| Crystal | Symmetry | System | experimental value | Method | Remark | Result |
|---|---|---|---|---|---|---|
| tetragonal AgSbF₄ | #123 | - | - | hybrid DFT (HSE06) | - | calculated band gap 3.13 eV |
| triclinic InNa₂SbI₅Br | #1 | - | - | DFT (LDA) | - | volume per atom 35.2 Å^3/atom |
| rhombohedral ZnMg₄Se₅ | #160 | - | - | hybrid DFT (HSE06) | - | calculated band gap 2.98 eV |
| Bi3O4Br | P4/mmm | - | - | DFT (PBEsol) | - | bulk modulus B 67 GPa |
| zinc blende CoN | - | - | - | vdW-DF | - | electronic DOS in a window of about ±0.2 eV centered on the Fermi energy 0.784 states/eV per atom; average electron speed at the Fermi level 4.721 10⁵ m/s |
| trigonal Hg₂Zn₂SeTe₃ | #156 | -2.4% biaxial strain in the (10-10) plane, other dimensions held | - | DFT (r2SCAN) | - | softest optical mode frequency at q = 0 (negative if unstable) 13.46 cm-1 |
| monoclinic LaAcCs₂S₃O | #6 | - | - | mBJ | - | calculated Eg^dir 3.566 eV |
| In2TeS4 | C2/m | - | - | rev-vdW-DF2 | - | calculated Eg^dir 1.091 eV |
| orthorhombic HfSrO₃ | #63 | +3% biaxial strain in the (010) plane | unstrained HfSrO3 (cubic perovskite, Pm-3m): band gap 6.1 eV | hybrid DFT (HSE06) | - | calculated band gap 5.29 eV |
| monoclinic AlScCu₂Cl₈ | #5 | - | - | r2SCAN+D3(BJ) | doubtful | mh* (harmonic average over directions) 5.987 mₑ |
| In2Al2P3Sb | R3m | +2% biaxial strain in the (11-20) plane, other dimensions held | - | DFT (r2SCAN) | without LO-TO splitting | highest optical phonon frequency at Γ 416 cm-1 |
| monoclinic Ag₂RbCsBrCl₃ | #8 | - | - | PET-MAD-S 1.6 (machine-learned potential) | - | bulk modulus B 18 GPa |
| NiAs-type CrTe | - | - | a = 3.981 Å | DFT (r2SCAN) | - | volumetric mass density 6.279 g/cm3; average distance from each atom to its closest neighbor 2.876 Å; a-axis length 4.127 Å; lattice constant c 6.439 Å; mean bond length between the Te site and its 6 nearest neighbours 2.876 Å |
| cubic perovskite NbBaO₃ | #221 | - | volume 13.18 Å³/atom (diffraction) | DFT (PBEsol) | - | volume per atom 13.5 Å^3/atom |
| cubic Cu₃PdN | #221 | - | - | DFT (r2SCAN) | - | ΔHf 0.04 eV atom⁻¹ |
| trigonal Ni₂CoSi₆ | #164 | - | - | DFT (LDA) | doubtful: it includes the strain energy of another functional's geometry | ΔHf -0.54 eV atom⁻¹ |
| triclinic FeZnP₂O₇ | #1 | - | - | SCAN | - | highest spin moment of any atom 3.667 μ_B |
| monoclinic MgSr₂B₂O₆ | #12 | - | - | DFT (PBEsol) | - | ΔHf -2.88 eV atom⁻¹ |
| tetragonal GeSi₃ | #122 | - | - | MACE-MPA-0 (machine-learned potential) | - | softest optical mode frequency at q = 0 (negative if unstable) 123.9 cm-1 |
| monoclinic IrAs₂ | #14 | on the lattice of CoAs2 | unstrained IrAs2 (arsenopyrite type, P21/c): optical gap 1.0 eV (powder, 298 K, approximate value, diffuse reflectance) | OFR2 | - | calculated band gap 1.05 eV |
| tetragonal Mo₅Ti₃ | #99 | - | - | PET-MAD-S 1.6 (machine-learned potential) | - | polycrystalline shear modulus in the Voigt-Reuss-Hill approximation 45.30 GPa; isotropic Young's modulus in the Voigt–Reuss–Hill (VRH) scheme 123.6 GPa; C11 254.3 GPa; C12 106.9 GPa; C13 112.4 GPa; C33 202.7 GPa |
| Au2PdZn | P4/mmm | - | - | DFT (PBEsol) | - | C33 182.2 GPa; C44 73.08 GPa; Poisson's ratio (Voigt–Reuss–Hill average) 0.403; polycrystalline longitudinal sound velocity 3.756 km/s; polycrystalline shear wave velocity 1.515 km/s; Debye temperature (elastic) 205.2 K |
| tetragonal La₂PTe | #123 | - | - | MS0 | - | ΔHf -1.64 eV atom⁻¹ |
| rhombohedral CsSbCl₆ | #148 | -1.2% biaxial strain in the (0001) plane | - | DFT (PBEsol) | - | ΔE vs. the undeformed cell 0.431 meV per atom; mean in-plane normal stress in the tension-positive convention -0.200 GPa |
| Mn2CoZn | P4mm | -1.5% biaxial strain in the (100) plane | - | DFT (PBEsol) | doubtful | softest optical mode frequency at q = 0 (negative if unstable) 165.1 cm-1 |
| orthorhombic Zn₂Cd₃Se₂Te₃ | #44 | -1% biaxial strain in the (010) plane | - | hybrid DFT (HSE06) | - | calculated Eg^dir 1.431 eV; ΔE vs. the undeformed cell 1.499 meV per atom; mean in-plane normal stress in the tension-positive convention -0.801 GPa |
| tetragonal PdAuCa₂ | #123 | - | - | r2SCAN+SOC | - | ΔHf -0.75 eV atom⁻¹ |
| cubic TiAg₃KSe₄ | #215 | - | - | DFT (r2SCAN) | - | softest optical mode frequency at q = 0 (negative if unstable) 33.03 cm-1; average high-frequency dielectric constant 5.121; direction-averaged n(0) 2.263; birefringence (ne − no) 0.000 |
| orthorhombic BiIn₂SbS₆ | #31 | +1.5% biaxial strain in the (100) plane | - | evGW@r2SCAN | - | calculated Eg^dir 2.808 eV |
| trigonal Hg₄CdMgTe₆ | #156 | - | - | DFT (PBEsol) | - | polycrystalline shear modulus in the Voigt-Reuss-Hill approximation 13.16 GPa; isotropic Young's modulus in the Voigt–Reuss–Hill (VRH) scheme 35.63 GPa; C11 63.11 GPa; C12 32.59 GPa; C13 27.48 GPa; C33 64.50 GPa |
| trigonal IrLiS₂ | #164 | - | - | RPA@r2SCAN | - | ΔHf -0.91 eV atom⁻¹ |
| Ra3SrTe4 | Cmmm | - | - | DD-RSH-CAM | - | calculated band gap 2.99 eV |